When YGaN2 (Pna21) is calculated with DFT-r2SCAN, the formation enthalpy is -1.12 eV/atom.

When orthorhombic Zr3O3N2 (#63) is calculated with DFT-r2SCAN, the net magnetic moment μ is 0.00 Bohr magnetons per atom.

When the orthorhombic hafnium beryllium nitride Hf3BeN (011) surface (#63) is calculated with DFT-r2SCAN, the WF is 3.76 eV.

We ran DFT-r2SCAN on trigonal Sr3Ga3Ge2TaO14 (#150) and found that its ρ_calc is 5.42 g/cm3, its E_hull (compound itself excluded from the hull) is -19 meV per atom and its cohesion energy is 5.58 eV/atom.

We ran HSEsol on tetragonal Ag2HgSiTe4 (#121) and found that its formation enthalpy is -0.18 eV/atom.

When Cu2ZnSiTe2S2 (P1) is calculated with DFT-r2SCAN, the bulk modulus B is 69 GPa.

When tetragonal hafnium molybdenum nitride HfMoN (#129) is calculated with r²SCAN+DMFT at 600 K with no U on the anions, the ratio of DMFT to DFT optical spectral weight up to 0.5 eV is 97 %, the light transmittance τv (10 nm film, DMFT) is 33 %, the solar absorptance αs of the smooth metallic surface (DMFT) is 49 %, the DMFT absorption coefficient at 633 nm is 45.5 per μm, the R(633 nm) from DMFT is 45 % and the energy gap of the paramagnetic phase in the DMFT optical-response calculation is 0.0 eV.

When orthorhombic yttrium titanium oxide Y2Ti3O9 (#33) is calculated with r²SCAN+rVV10, the bulk modulus B is 179 GPa.

We ran DFT-r2SCAN on rhombohedral CeRh4Zn3 intermetallic (#166) and found that its bulk modulus B is 165 GPa.

When FeCoSi (C2/m) is calculated with DFT-r2SCAN, the ρ_calc is 7.38 g/cm3, the E_hull (compound itself excluded from the hull) is 79 meV per atom, the cohesion energy is 5.00 eV/atom and the D(EF) is 0.47 per eV per atom.

We ran anisotropic Eliashberg theory in r²SCAN on hexagonal thorium niobium silicide ThNbSi3 (#194) and found that its superconducting transition temperature from anisotropic Eliashberg theory with the r2SCAN functional is 0.0 K.

When orthorhombic rubidium copper hafnium selenide RbCuHfSe3 (#63) is calculated with DFT-r2SCAN, the atomic volume is 25.2 Å3/atom.

When SmAgO2 (R-3m) is calculated with an optimally tuned hybrid (remark: 4f levels left out), the theoretical Eg is 4.41 eV.

We ran revTPSS on B2 ScIr and found that its net magnetic moment μ is 0.00 Bohr magnetons per atom.

When orthorhombic Mg2AsN3 (#36) (start: r²SCAN) is calculated with G₀W₀@r²SCAN, the minimum direct band gap Eg (G0W0 on r2SCAN) is 4.84 eV and the G₀W₀/r²SCAN gap difference Eg(direct) − Eg(fundamental) is 0.11 eV.

We ran r²SCAN+rVV10 on rock-salt RbI and found that its G-modulus is 6 GPa and its Young's modulus (Y) is 15 GPa. Experimentally, RbI (Fm-3m) has a shear modulus of 5.03 GPa and a Young's modulus of 13.04 GPa (NaCl structure, polycrystal, 298 K, Voigt-Reuss-Hill average of single-crystal constants, from single-crystal elastic constants).

When cubic TiNbTc2 intermetallic (#225) is calculated with DFT-r2SCAN, the net magnetic moment μ is 0.00 Bohr magnetons per atom.

We ran DFT-r2SCAN on cubic hafnium tantalum nitride HfTa3N4 (#221) and found that its average interband ε2 from 800 to 2500 nm is 17.7, its ⟨σ_abs⟩/V over the 700–1350 nm band for a small sphere in H₂O is 0.46 μm² per μm³ and its ⟨σ_abs⟩/V over the 400–700 nm band for a small sphere in H₂O is 13.5 μm² per μm³.

When Co3NiSi8 (Pm-3m) is calculated with r²SCAN, Reuss's bound at 300 K, the Reuss bulk modulus KR at 300 K (r2SCAN) is 185.6 GPa.

When the (111) face of tetragonal Y2CoIn8 intermetallic (#123) is calculated with DFT-r2SCAN, the surface formation energy is 0.94 J/m^2.

We ran Boltzmann equation in the hybrid HSE06 on orthorhombic manganese iron gallium oxide MnFeGaO4 (#74) (temperature: 300) and found that its mean fractional phonon linewidth ⟨Γ/ω⟩ at T = 300 K from HSE06 is 2.0 % and its off-diagonal fraction κOD/κL at 300 K from phonon Boltzmann transport at the HSE06 level is 3.39 %.

We ran r²SCANh on monoclinic Zn3TeSe2 (#9) and found that its net magnetic moment μ is 0.00 Bohr magnetons per atom.

When Ti3NiAl2N (Fd-3m) is calculated with DFT-r2SCAN, the average interband ε2 from 800 to 2500 nm is 41.6, the ⟨σ_abs⟩/V over the 700–1350 nm band for a small sphere in H₂O is 5.0 μm² per μm³ and the ⟨σ_abs⟩/V over the 400–700 nm band for a small sphere in H₂O is 15.9 μm² per μm³.

We ran r²SCANh on tetragonal GaSiO3 (#88) and found that its theoretical Eg is 4.35 eV.